According to r²SCAN, tetragonal ordered NbW0.25Mo0.75 [No. 123] has an electronic DOS in a window of about ±0.4 eV centered on the Fermi energy of 0.683 states/eV per atom. According to r²SCAN, TiNb3C4 [Pmm2] (on the lattice of TiNb3B4) has an electronic DOS in a window of about ±0.2 eV centered on the Fermi energy of 0.469 states/eV per atom. According to GFN1-xTB (tight binding), trigonal ordered Ga0.5Al0.5P0.5As0.5 [No. 156] ((0001) plane strained biaxially by +3%, remaining dimensions unchanged) has a strain energy of 18.28 meV per atom and an average in-plane stress (σ_xx + σ_yy)/2 (tensile > 0) of 4.094 GPa. According to optB86b-vdW, tetragonal Mn4NO [No. 109] (remark: not the ground state) has an electronic DOS in a window of about ±0.4 eV centered on the Fermi energy of 0.981 states/eV per atom, a near-E_F spin polarization of 3.79 % and a largest single-site spin moment (m_max) of 2.449 Bohr magnetons. Experimentally, unstrained Bi2Se3 (trigonal layered, R-3m) has a band gap of 0.2 eV (optical measurement). At the HSE level, orthorhombic bismuth selenide [No. 62] (+1.5% equibiaxial strain in (001)) shows a computed energy band gap of 1.4 eV. At the HSE level, hexagonal Ru7Ge3Si [No. 187] shows a computed energy band gap of 0.0 eV. At the AM05 level, tetragonal Co4ZnGa3 [No. 123] shows a volume per atom of 11 Å³/atom. In the lab, unstrained MnCo2Si (L21, Fm-3m) shows an ordered moment of 3.6 μB (for Mn). At the WC level, Heusler MnCo2Si [Fm-3m] (-1.6% biaxial strain in the (001) plane) shows an electronic DOS in a window of about ±0.2 eV centered on the Fermi energy of 0.311 states/eV per atom, a mean Fermi speed of 4.999 10⁵ m/s, a near-E_F spin polarization of 92.79 % and a largest single-site spin moment (m_max) of 2.848 Bohr magnetons.